Calculated properties

When Al3PSb2 [I-4m2, No. 119] is calculated with PBEsol+D3, the mean atomic volume is 25.9 Å3/atom.

We ran N12 on Sc6RhP2 [P-62m] and found that its mean atomic volume is 18.1 Å3/atom.

We ran PBEsol on LaRu2P2 [Fmmm, No. 69] (remark: doubtful: it relaxed to a cell whose proportions differ from the given one's by over 8%) and found that its mean atomic volume is 17.0 Å3/atom.

When beta-yttrium disilicate is calculated with PBEsol, the mean atomic volume is 12.9 Å3/atom. Experiment gives Y2Si2O7 (C2/m) a volume of 12.91 Å³/atom (100 K, diffraction).

We ran PBEsol on CsHF [C2/m, No. 12] (at 1.5 GPa) and found that its mean atomic volume is 19.9 Å3/atom.

When HfSeH2 [I4mm] is calculated with r2SCAN, the mean atomic volume is 12.8 Å3/atom.

We ran HSE06 on magnetite (Fe3O4) [Fd-3m] and found that its mean atomic volume is 10.8 Å3/atom. As measured, it has a volume of 10.56 Å³/atom (diffraction).

We ran MACE-MPA-0 (machine-learned potential) on BaSr2Al3Sn3H3 [R3, No. 146] and found that its mean atomic volume is 22.9 Å3/atom.

When Ta8Al [I4/mmm, No. 139] (-0.5% biaxial strain in the (001) plane) is calculated with HSE06, the mean atomic volume is 17.8 Å3/atom.

When CaScZn4 [Pmmm] (+2% biaxial strain in the (001) plane) is calculated with TM, the mean atomic volume is 18.7 Å3/atom.

When NbRuCu4 [F-43m, No. 216] is calculated with HSE06, the mean atomic volume is 12.7 Å3/atom.

When Sr2MgSe3 [Immm, No. 71] is calculated with HSE06, the mean atomic volume is 27.4 Å3/atom.